Calculated properties

ZnAl2TiN4 (Pc)
functional: r²SCAN
bulk modulus K: 192 GPa

Tl2SrTe2 (P4/nmm)
functional: HSE
HSE06 Fermi surface complexity factor for electrons: 3.9
smallest principal electron effective mass (HSE06): 0.27 m_e
HSE06 conduction-band effective mass in the heavy-mass direction: 0.34 m_e
minimum vertical separation between the two lowest conduction bands near the CBM (HSE06): 1.13 eV
assured electron Fermi-surface complexity factor N_v*K* at the HSE06 level: 3.9
assured HSE06 electron DOS effective mass: 0.77 m_e

Tb₂ScSe₃ (No. 164)
functional: r²SCAN
rigidity modulus: 37 GPa
elastic modulus (E): 97 GPa

Mg₆GaGe₂ (No. 189)
functional: r²SCAN, from the optical spectrum
Drude plasma energy ħω_p: 4.26 eV

Mo₄N₂H (No. 164), (01-13) facet
functional: r²SCAN
γ_surf: 2.74 J/m^2

BaSr2GaO4F (I4/mcm)
functional: r²SCAN
calculated density: 5.67 g/cm3
signed distance to the hull of all other phases (positive above): -45 meV per atom
E_coh: 5.35 eV per atom

MgTe9 (C2), temperature: 600, bands: hse06, carriers: holes, doping: 19
functional: r²SCAN's bands fitted to HSE06's (with spin-orbit coupling)
SOC-included HSE06 gap of the input bands: 1.00 eV

NdHf₃S₆ (No. 12)
functional: r²SCAN+rVV10
rigidity modulus: 45 GPa
elastic modulus (E): 111 GPa

Ag2InGaTe4 (I-4), temperature: 300
functional: derived from AMSET without the carriers' screening of phonons (r²SCAN's bands fitted to HSE06's, with spin-orbit coupling), and from the phonons' Boltzmann equation (r²SCAN+rVV10)
ZT_max (n-type, T = 900 K, κ_ph scaled from 300 K): 1.05

Pt₃B₂S₆ (No. 175), temperature: 300
functional: Boltzmann equation in PET-MAD, on a structure that the potential relaxed and DFT didn't
average phonon thermal conductivity at 300 K from Boltzmann transport with an ML potential: 14.86 W/mK
phonon thermal conductivity in the direction of highest conductivity at 300 K from Boltzmann transport calculations with an ML potential: 39.99 W/mK
lowest principal lattice thermal conductivity (LTC) at 300 K from a phonon BTE calculation with a machine learning potential (MLP): 2.29 W/mK
anisotropy factor κ_lat(max)/κ_lat(min) at T = 300 K from the BTE with MLIP force constants: 17.46
orientation-averaged phonon thermal conductivity at 300 K excluding phonon-isotope scattering (BTE with MLIP force constants): 14.99 W/mK
avg. phonon linewidth/frequency (300 K, BTE, ML potential): 0.75 %

Ba₂FeWO₆ (No. 139), temperature: 300
functional: Boltzmann equation in r²SCAN+U
mean phonon Γ/ω at 300 K (r2SCAN+U BTE): 2.07 %
proportion of κ_lat due to intermode phonon tunnelling at 300 K (Boltzmann transport, r²SCAN+U): 6.19 %

Li₃Pd₂CuH₉ (No. 164)
functional: r²SCAN
rigidity modulus: 42 GPa
elastic modulus (E): 109 GPa

Sc₃Au₃SnGe₂ (No. 156)
functional: SCAN
calculated density: 8.91 g/cm3

orthorhombic BaBr2 (Pnma)
functional: r²SCAN
volume per atom: 34.5 Å^3/atom
expt.: volume = 33.90 Å³/atom (diffraction)

inverse spinel NiAl₂O₄ (No. 74), (0 1 3) facet
functional: r²SCAN+U
γ_surf: 1.97 J/m^2

BP₄O₇N₃ (No. 9)
functional: G0W0@r²SCAN
calculated direct bandgap E_g,dir (G0W0 with SOC): 9.12 eV
calculated offset of the smallest direct gap above the band gap in G0W0 with SOC: 0.29 eV

SrLaC₄ (No. 13)
functional: r²SCAN, for the best-conducting or the mean polarisation
energy ħω_pl of the lowest plasma resonance (highest-conductivity or mean polarisation): 2.02 eV

monoclinic Sm₂O₃
functional: HSE
remark: 4f levels left out
calculated band gap E_g: 5.26 eV
expt.: Sm2O3 (B-form, C2/m): optical gap = 5.04 eV (film, 298 K, UV absorption edge)

LiB₁₂ (No. 166)
functional: r²SCAN
calculated density: 2.51 g/cm3
signed distance to the hull of all other phases (positive above): 148 meV per atom
E_coh: 5.79 eV per atom
total density of states (TDOS) at E_F: 0.20 per eV per atom

MgAs₂O₆ (No. 162), temperature: 300
functional: Boltzmann equation in r²SCAN
directionally averaged lattice thermal conductivity κ_L at 300 K from the r2SCAN phonon BTE: 19.65 W/mK
minimum over directions of the r2SCAN lattice thermal conductivity (LTC) at 300 K: 9.40 W/mK
ratio of κ_L in the most conductive direction to that in the least conductive at 300 K (Boltzmann transport, r²SCAN): 2.64
mean phonon Γ/ω at 300 K (r2SCAN BTE): 0.90 %
off-diagonal fraction κ_OD/κ_L at 300 K (BTE, r2SCAN): 1.45 %

Cu₂BeSnTe₄ (No. 82)
functional: HSE06+D3
formation energy per atom: -0.24 eV per atom

AgInTe₂ (No. 160), temperature: 300, bands: hse06, doping: 20
functional: Boltzmann transport at a constant relaxation time (r²SCAN's bands fitted to HSE06's, with spin-orbit coupling)
constant-relaxation-time thermoelectric power for 10²⁰ electrons/cm³ at 300 K: -100 uV/K
conductivity effective mass at an electron concentration of 10²⁰ cm⁻³ and 300 K: 0.33 m_e
Fermi surface complexity factor at 300 K for an electron concentration of 10²⁰ cm⁻³: 4.4
n-type PF_max (300 K, τ = 10 fs): 9.1 μW/(cm K²)
maximum n-type power factor along the best axis at 300 K (τ = 10 fs): 11.0 μW/(cm K²)
thermoelectric power factor (PF) anisotropy ratio, best/worst axis, with electron doping optimized for the best axis (T = 300 K): 2.1

Sr₂AuTe (No. 166)
functional: r²SCAN+rVV10
formation energy per atom: -1.26 eV per atom

BaRu2H6 (Fd-3m)
functional: HSE
calculated band gap E_g: 1.88 eV